First-principles data

Compound & Symmetry & Case & measured & Functional & Remark & Result \\
\hline
Sr2NH & R-3m & +1.2% uniaxial strain along [11-20] & - & vdW-DF-cx & - & computed E_g (direct) 1.836 eV \\
sodium chloride (NaCl) & - & +0.75% biaxial strain in the (001) plane & unstrained NaCl (Fm-3m): band gap = 8.8 eV (single crystal, approximate, from Wannier-Mott exciton series limit) & GW (G0W0 from PBE) & - & computed band gap E_g 8.03 eV \\
ZnGeN2 & R-3m & -1.2% biaxial strain in the (0001) plane & - & PBE & - & electron effective mass 0.37 m_0 \\
Pt & Fm-3m & -2.4% uniaxial strain along [110], other dimensions held & - & PW91 & - & density of states N(E) averaged over approximately E_F ± 0.2 eV 1.823 states/eV per atom; average electron speed at the Fermi level 4.162 10⁵ m/s; E_strained − E_unstrained 9.425 meV/atom; axial stress under uniaxial loading (tensile positive) -9.092 GPa \\
Ti4CN3 & Pm-3m & - & - & PET-OMAD-S (machine-learned potential) & - & Voigt–Reuss–Hill shear modulus 182.0 GPa; Hill-averaged Young's modulus 448.9 GPa; elastic stiffness constant C11 587.3 GPa; elastic stiffness constant C12 126.7 GPa; elastic stiffness constant C44 155.4 GPa; Poisson's ratio (Voigt–Reuss–Hill average) 0.233 \\
NiAs-type ScTe & - & - & - & SevenNet-0 (machine-learned potential) & - & cell volume per atom 25.6 Å³/atom \\
B3N2As & I-4m2 & - & - & HSE06 & - & computed E_g (direct) 1.896 eV \\
rock-salt BaSe & Fm-3m & at 2 GPa & BaSe (NaCl type, Fm-3m) at ambient pressure: band gap = 3.42 eV (single crystal, 2 K, indirect, X conduction band to Γ valence band) & rev-vdW-DF2 & - & computed band gap E_g 1.83 eV \\
titanium niobium nitride (Ti3NbN4) & Pm-3m & - & - & r²SCAN & - & Poisson's ratio (Voigt–Reuss–Hill average) 0.224; longitudinal wave velocity of the polycrystalline aggregate 9.692 km/s; polycrystalline shear wave velocity 5.784 km/s; Debye characteristic temperature from elastic data 889.6 K \\
rock salt SrO & - & - & smallest direct gap = 5.79 eV (at X, at an unstated temperature, by optical measurements, on a single crystal) & r2SCAN+D3(BJ) & - & computed E_g (direct) 3.916 eV \\
BPSe4 & I-4 & - & - & PBE & doubtful: it includes the strain energy of another functional's geometry & enthalpy of formation -0.08 eV per atom \\
potassium antimonide (K3Sb) & P6_3/mmc & - & - & PBEsol & - & lowest optical phonon frequency at Γ (imaginary shown as negative) 37.05 cm^-1 \\
K-Ba compound KBa3 & Fm-3m & - & - & PET-OMAD-S (machine-learned potential) & - & mixing energy relative to K and Ba in the Im-3m structure 98.59 meV/atom \\
In2Si2O7 & C2/m & - & - & PET-OMAD-S (machine-learned potential) & - & Debye characteristic temperature from elastic data 510.6 K \\
calcium cadmium arsenide (CaCd2As2) & P-3m1 & - & density = 5.74 g/cm³ (CaAl2Si2 type, X-ray density, X-ray diffraction), a = 4.391, c = 7.184 Å & PBEsol & - & ρ 5.857 g/cm^3; average nearest-neighbor distance ⟨d_NN⟩ 2.761 angstrom; length of lattice vector a 4.378 angstrom; c lattice constant 7.085 angstrom; mean distance d_avg of the 4 nearest atoms from the Cd site 2.729 angstrom \\
VN & P-62m & on the lattice of TaN & unstrained VN (fcc, Fm-3m): resistivity = 85 μΩ cm & PBEsol & - & electrical resistivity at 300 K 48.1 micro-ohm cm \\